BaPt2Zn2 [I4/mmm] | HSE06 hybrid DFT | calculated band gap: 0.00 eV
CsCu2F3 [Immm] | DD-r²SCANH | calculated band gap: 3.35 eV
Zn3S2Se [I-4m2], (100) in-plane biaxial strain of -1.5%, no out-of-plane cell relaxation | HSE06 hybrid DFT | calculated band gap: 3.04 eV
KSnSeS2 [P1] | r2SCAN meta-GGA | calculated band gap: 1.60 eV
SrZrN2 [P4/nmm], on the lattice of SrTiN2 | GW (G0W0 from PBE) | calculated band gap: 1.91 eV
AlGeP [P3m1] | optPBE-vdW | calculated band gap: 0.87 eV
TlAgS [P4/nmm] | HSE06 hybrid DFT | calculated band gap: 1.14 eV
ScLu2TaO7 [Cmcm] | DD-r²SCANH | calculated band gap: 5.38 eV
ZnSeSC2O6F6 [R3] | rVV10 | calculated band gap: 3.33 eV
ordered AgAlS0.5Se1.5 [C2] | HSE06 hybrid DFT | calculated band gap: 2.49 eV
YPb2SbO6 [C2/m] | HSE06 hybrid DFT | calculated band gap: 3.38 eV
ordered Hg0.2Zn0.8S0.2Se0.8 [R3m] | DFT-LDA (remark: doubtful: the gap is so narrow that the bands may be crossed or inverted) | calculated band gap: 0.05 eV
Zn2Y [Fd-3m] | HSE06 hybrid DFT | calculated band gap: 0.00 eV
GeHfO3 [R3m] | B3PW91 | calculated band gap: 5.19 eV
La6LuScO2 [Fm-3m], +1% isotropic strain within the (001) plane | rMS-RPBEl | calculated band gap: 0.00 eV
Cd2HgZnTe4 [Pm] | M08-HX | calculated band gap: 3.55 eV
HfSnSSe3 [P3m1], external pressure of 1.5 GPa | DD-RSH-CAM+SOC | calculated band gap: 1.20 eV
ordered Mg0.4Cd0.2Zn0.4S [R3m] | HSE06 hybrid DFT | calculated band gap: 3.05 eV
lithium peroxide [P-6m2], external pressure of 12 GPa | Hartree-Fock | calculated band gap: 14.07 eV [measured: LiO (P63/mmc) at ambient pressure: optical gap 3.0 eV (powder, 295 K, UV/Vis diffuse reflectance)]
Ta2Hf5 [I4/mmm] | r²SCAN+D3(BJ)-ATM | calculated band gap: 0.00 eV
BaNi3 [R-3m], uniaxially strained by +2% along [0001] | WC | calculated band gap: 0.00 eV
SnSTe [C2/m], (100) in-plane biaxial strain of +1.6%, no out-of-plane cell relaxation | rVV10 | calculated band gap: 0.00 eV
GeAsSe [Pnna], +1.5% uniaxial strain along [010] | N12 | calculated band gap: 1.49 eV
La4Pd3O8 [I4/mmm], +0.8% isotropic strain within the (001) plane | HSE06 hybrid DFT | calculated band gap: 0.00 eV